DFT results

formula, symmetry, system, observed, theory, remark, result
rhombohedral As2S2Se, R3m, -, -, MACE-MPA-0+D3(BJ) (machine-learned potential), -, heat of formation -0.2 eV per atom
wurtzite BeO, P63mc, -, "static permittivity 7 (ceramic, at 1 MHz)", r²SCAN+D3(BJ)-ATM, -, static dielectric constant ε0 7
tetragonal Nb-Mn-Pd compound Nb3Mn2Pd, P4/mmm, -, -, HISS, -, average volume per atom 15 Å³/atom
AlB2-type ScB2, P6/mmm, -, formation enthalpy -63.3 kcal/mol (298 K), vdW-DF2, -, heat of formation -0.8 eV per atom
rhombohedral Rb-Li-Bi compound RbLi2Bi, R-3m, -, -, PBEsol+D3(BJ), -, calculated band-gap energy 0.3 eV
tetragonal RbCdF2Br, P4mm, -, -, r2SCAN, -, lattice constant a 4.246 Å; c lattice constant 6.763 Å; calculated density 4.300 g/cm^3; ⟨dNN⟩ 2.418 Å; mean shortest distance from Br to any other atom 2.591 Å
PbGe3Si8, P3m1, -, -, PET-OMAD-S (machine-learned potential), -, average volume per atom 22 Å³/atom
PdAlSb, F-43m, on the lattice of NiAlSb, -, PBEsol, without LO-TO splitting, top zone-centre optical mode 281 cm⁻¹
rhombohedral Sr-Pd-Al compound Sr2PdAl, R3m, -, -, PET-OMat-S (machine-learned potential), -, lowest optical phonon frequency at Γ (imaginary shown as negative) 73.44 cm⁻¹
MgHg4Se3Te2, R3m, -, -, PET-MAD-S 1.6 (machine-learned potential), -, heat of formation -0.4 eV per atom
GeAs, C2/m, -, -, LDA, -, average volume per atom 23 Å³/atom
double perovskite NaLa2TaO6, -, -, -, PBEsol, -, lowest optical phonon frequency at Γ (imaginary shown as negative) 58.74 cm⁻¹
TaW2Nb, C2/m, -, -, HSE06, -, average volume per atom 17 Å³/atom
rhombohedral palladium gold oxide (PdAuO2), R-3m, -, -, r2SCAN, -, heat of formation 0.1 eV per atom
trigonal Cs2Sn2PSb, P3m1, -, -, LDA, -, hole effective mass (harmonic mean over directions) 0.295 m₀
YAlO3, P3m1, -2% biaxial strain in the (0001) plane, -, WC, -, calculated smallest direct gap 3.289 eV
tetragonal silver copper gallium arsenide (Ag4CuGaAs), P4/mmm, -, -, HSE06, doubtful: it relaxed to a cell whose proportions differ from the given one's by over 8%, calculated band-gap energy 0.0 eV
trigonal WSi5C6, P3m1, -, -, HSE06, -, heat of formation -0.1 eV per atom
cubic calcium titanium lead oxide (Ca2TiPbO6), Fm-3m, -, -, HSE06, -, calculated smallest direct gap 3.804 eV; hole effective mass (harmonic mean over directions) 1.133 m₀
NbMnRu2, P4/mmm, -, -, HSE06, -, electronic density of states near the Fermi level (within about 0.2 eV) 0.375 states/eV per atom; spin polarization P close to the Fermi level 58.73 %; largest on-site spin moment 4.130 μB
hexagonal Sr-Zn-Sn compound SrZnSn, P6_3/mmc, -, -, PET-OMat-S (machine-learned potential), -, heat of formation -0.5 eV per atom
wurtz-stannite CdCu2SiS4, -, -, -, r2SCAN, -, lowest optical phonon frequency at Γ (imaginary shown as negative) 51.53 cm⁻¹
trigonal ordered ZnSe0.5Te0.5, P3m1, -, -, Stillinger-Weber (force field), -, bulk modulus B 74 GPa
orthorhombic LuTaN2O, Ima2, -, -, r2SCAN, -, hole effective mass (harmonic mean over directions) 1.346 m₀; GH 110.8 GPa; Hill-averaged Young's modulus 286.2 GPa; VRH Poisson's ratio 0.292; longitudinal wave speed cL in a polycrystal 5.859 km/s
tetragonal barium sulfide (BaS3), P-42_1m, (001)-plane biaxial strain: +1.5%, "BaS3 (P-421m): band gap 2.51 eV (nanostructure, diffuse reflectance)", HSE06, -, calculated band-gap energy 2.5 eV
Li2Be2PAs, P4mm, -, -, PBEsol+D3, -, calculated smallest direct gap 1.582 eV
trigonal WCrSi2C4, P3m1, cell parameters taken from WMoSi2C4, -, r2SCAN, -, electronic density of states near the Fermi level (within about 0.2 eV) 0.226 states/eV per atom; spin polarization P close to the Fermi level 66.66 %; largest on-site spin moment 2.147 μB
GaAl5P5As, Cm, -, -, WC, doubtful, average electron effective mass 0.32 m₀
vacancy-ordered double perovskite Cs2ZrBr6, -, -, -, PET-OMat-S (machine-learned potential), -, bulk modulus B 8 GPa
LaAuCuGa, R3m, -, -, PBEsol, -, θD from elastic constants 204.9 K
hexagonal Nb-Ru-Ir compound NbRuIr, P6_3/mmc, -, -, LDA, -, heat of formation -0.3 eV per atom
tetragonal Mg-Sc-Au-Zn compound Mg3Sc2Au2Zn, P-4m2, -, -, PBEsol, -, average volume per atom 18 Å³/atom